First-principles data

TiSiC2(11-20) surface [P63mc], film thickness 6.5 Å by PBE → theoretical bandgap energy 0.8 eV
O3-type sodium chromium disulfide by SCAN → max. atomic spin moment m_s 3.001 Bohr magnetons; vs lab value: ordered moment 3 μB (O3-type layered, rhombohedral, for Cr, quoted experimental value)
Ge3Si3N8 [Imm2], neutral vacant silicon site (Va_{Si}) (4-fold site), 28-atom cell, chemical potentials of the pure elements by PBE → defect formation enthalpy ΔH_f 8.5 eV
Al4PAs3 [Cm], neutral P-on-As antisite (site 2 of 4), 32-atom cell, from the pure elements by PBE → defect formation enthalpy ΔH_f -0.2 eV
ThSiS [I4/mmm], neutral vacant thorium site (Va_{Th}), 30-atom cell, chemical potentials of the pure elements by PBEsol (remark: doubtful) → defect formation enthalpy ΔH_f 5.3 eV
BaSrTiZrO6 [Pmmm] by rigid-ion Morse (force field) (remark: doubtful: the cell and its end members may not have kept one structure) → ΔH_mix relative to Ba2TiZrO6 (P4/mmm) and Sr2TiZrO6 (P4/mmm) 1.152 meV per atom
Ga4Al2N5P [P3m1], Zn substituting for Al (next to 4 N), 1 in 8 by r2SCAN → substitutional energy 2.1 eV
δ-Ni2Al3 by LDA → E_form -0.7 eV per atom; vs lab value: formation enthalpy -282.6 kJ/mol (δ)